DFT results

[HSE06] MnBa2TeO6 (space group Fm-3m), (001) plane strained biaxially by -0.75% (remark: not the ground state): density = 6.667 g/cc, mean nearest-neighbor separation = 2.141 Å, shortest Mn nearest-neighbour distance = 2.154 Å, longest Mn–X distance (X = first-shell neighbor) = 2.211 Å, strain component in the direction normal to (001) = 0.756 %
[r2SCAN] Sc3MgC (space group Pm-3m): density = 2.890 g/cc, mean nearest-neighbor separation = 2.499 Å, unit-cell parameter a = 4.616 Å, mean distance between the scandium site and the 2 closest atoms = 2.308 Å
[PBEsol] AsTeS (space group C2/m): density = 4.700 g/cc, mean nearest-neighbor separation = 2.411 Å, b = 3.909 Å, cell length c = 5.920 Å, ∠(a, c) of the conventional cell = 110.9 °, mean distance between the arsenic site and the 6 closest atoms = 2.792 Å
[r2SCAN+rVV10] Sn2S3 (space group R-3m): density = 4.796 g/cc, mean nearest-neighbor separation = 2.644 Å, unit-cell parameter a = 3.845 Å, cell length c = 27.06 Å, average first-shell bond length around the S site = 2.703 Å [experimental value: Sn2S3 (ottemannite, Pnma): density 4.87 g/cm³ (synthetic)]
[r2SCAN] Cd2GeSiBi4 (space group I-4): density = 7.040 g/cc, mean nearest-neighbor separation = 2.758 Å, unit-cell parameter a = 6.599 Å, cell length c = 12.58 Å, mean distance between the bismuth site and the 4 closest atoms = 2.816 Å
[r2SCAN] PtPdNb (space group I4mm): density = 13.58 g/cc, mean nearest-neighbor separation = 2.736 Å, unit-cell parameter a = 3.386 Å, cell length c = 8.413 Å, mean distance between the platinum site and the 9 closest atoms = 2.767 Å
[r2SCAN+rVV10] CoBr3 (space group C2/m): density = 5.139 g/cc, mean nearest-neighbor separation = 2.389 Å, unit-cell parameter a = 6.098 Å, b = 10.56 Å, cell length c = 6.290 Å, ∠(a, c) of the conventional cell = 107.6 °
[r2SCAN+D3(BJ)] PtPO2F6 (space group Cmmm): density = 4.867 g/cc, mean nearest-neighbor separation = 1.762 Å, unit-cell parameter a = 5.772 Å, cell length c = 5.706 Å, mean distance between the phosphorus site and the 2 closest atoms = 1.442 Å
[r2SCAN] CaS3 (space group Aea2): density = 2.526 g/cc, mean nearest-neighbor separation = 2.275 Å, unit-cell parameter a = 6.722 Å, b = 7.790 Å, cell length c = 6.843 Å, mean distance between the calcium site and the 9 closest atoms = 3.044 Å
[r2SCAN] CuInAsO4 (space group I-4): density = 5.333 g/cc, mean nearest-neighbor separation = 1.853 Å, unit-cell parameter a = 5.804 Å, mean distance between the indium site and the 4 closest atoms = 2.333 Å
[PBEsol] GdFe2Si2 (space group I4/mmm): density = 7.380 g/cc, mean nearest-neighbor separation = 2.409 Å, unit-cell parameter a = 3.925 Å, cell length c = 9.495 Å, mean distance between the iron site and the 4 closest atoms = 2.247 Å
[r2SCAN] BaAg2GaS4 (space group I-42m): density = 4.976 g/cc, mean nearest-neighbor separation = 2.470 Å, unit-cell parameter a = 6.824 Å, cell length c = 7.897 Å, mean distance between the barium site and the 8 closest atoms = 3.234 Å
[PBEsol] Ca3Sr2La (space group P4/mmm): density = 2.808 g/cc, mean nearest-neighbor separation = 3.843 Å, unit-cell parameter a = 3.962 Å, cell length c = 16.36 Å, mean distance between the lanthanum site and the 14 closest atoms = 4.018 Å
[r2SCAN] InCuGe (space group F-43m): density = 6.992 g/cc, mean nearest-neighbor separation = 2.685 Å, unit-cell parameter a = 6.201 Å, mean distance between the copper site and the 4 closest atoms = 2.685 Å
[PBEsol] YAl (space group Cmcm): density = 4.037 g/cc, mean nearest-neighbor separation = 2.883 Å, unit-cell parameter a = 3.733 Å, b = 11.56 Å, cell length c = 4.416 Å, mean distance between the aluminum site and the 2 closest atoms = 2.707 Å [experimental value: density 3.921 g/cm³ (X-ray density), a = 3.884, b = 11.522, c = 4.385 Å (on the paper's own axes)]
[r2SCAN] Ga2Al5As5Bi2 (space group R3m): density = 5.014 g/cc, mean nearest-neighbor separation = 2.504 Å, unit-cell parameter a = 4.142 Å, cell length c = 71.36 Å, mean distance between the bismuth site and the 4 closest atoms = 2.656 Å
[PBEsol] Fe2SnGe (space group P4/mmm): density = 9.493 g/cc, mean nearest-neighbor separation = 2.582 Å, unit-cell parameter a = 4.202 Å, cell length c = 3.001 Å, mean distance between the tin site and the 8 closest atoms = 2.582 Å
[HSE06] Ga2ZnSeS3 (space group Cm): density = 4.116 g/cc, mean nearest-neighbor separation = 2.321 Å, unit-cell parameter a = 7.412 Å, b = 7.505 Å, cell length c = 6.592 Å, ∠(a, c) of the conventional cell = 123.3 °
[r2SCAN] B2 InRh, (001) plane strained biaxially by -1%: density = 10.96 g/cc, mean nearest-neighbor separation = 2.778 Å, shortest Rh nearest-neighbour distance = 2.778 Å, longest Rh–X distance (X = first-shell neighbor) = 2.778 Å, strain component in the direction normal to (001) = 2.304 %
[r2SCAN] CaSi2Al2 (space group P4/nmm): density = 2.508 g/cc, mean nearest-neighbor separation = 2.660 Å, unit-cell parameter a = 4.521 Å, cell length c = 9.730 Å, average first-shell bond length around the Si site = 2.547 Å
[r2SCAN] In2CuAg (space group Amm2): density = 8.660 g/cc, mean nearest-neighbor separation = 2.736 Å, unit-cell parameter a = 4.341 Å, b = 3.410 Å, cell length c = 10.39 Å, mean distance between the copper site and the 9 closest atoms = 2.840 Å
[r2SCAN] NbTiK2O6 (space group Fm-3m): density = 4.206 g/cc, mean nearest-neighbor separation = 2.138 Å, unit-cell parameter a = 7.923 Å, mean distance between the titanium site and the 6 closest atoms = 1.970 Å
[r2SCAN] ScLuB4 (space group Pmmm): density = 6.876 g/cc, mean nearest-neighbor separation = 2.071 Å, Sc–neighbour distance averaged over the 12 closest atoms = 2.568 Å, Lu–neighbour distance averaged over the 12 closest atoms = 2.589 Å
[r2SCAN] Ag3BaSi (space group R3m): density = 6.806 g/cc, mean nearest-neighbor separation = 2.692 Å, unit-cell parameter a = 6.899 Å, cell length c = 8.685 Å, mean distance between the silver site and the 4 closest atoms = 2.696 Å